First-principles data

1. Ba3CaNb2O9 [P-3m1]: r2SCANh low-frequency dielectric constant 71 [experiment: static permittivity 43 (powder, microwave dielectric measurement)]
2. dimagnesium silicide [Fm-3m]: DFT (r2SCAN) low-frequency dielectric constant 20 [experiment: static permittivity 20]
3. Mg2VN3 [Cmc2_1]: DFT (r2SCAN) low-frequency dielectric constant 12
4. Hf2TiO6 [P4_2/mnm]: r2SCANh low-frequency dielectric constant 45
5. chalcopyrite magnesium silicon diphosphide: r2SCANh low-frequency dielectric constant 10
6. CdAuO2 [P-1]: HSEsol low-frequency dielectric constant 10
7. Zn(IO3)2·H2O [P2_1/c]: r2SCAN0 low-frequency dielectric constant 8
8. Ba2HgI6 [P2_1/c]: r2SCAN+rVV10 low-frequency dielectric constant 13
9. Mg2Ge3O8 [P4_332]: DFT (r2SCAN) low-frequency dielectric constant 9
10. Pb3TiO5 [Pmmn]: DFT (r2SCAN) low-frequency dielectric constant 23
11. Sc2GeO5 [C2/c]: DFT (r2SCAN) low-frequency dielectric constant 18
12. pyrochlore Y2Pt2O7: hybrid DFT (HSE06) low-frequency dielectric constant 14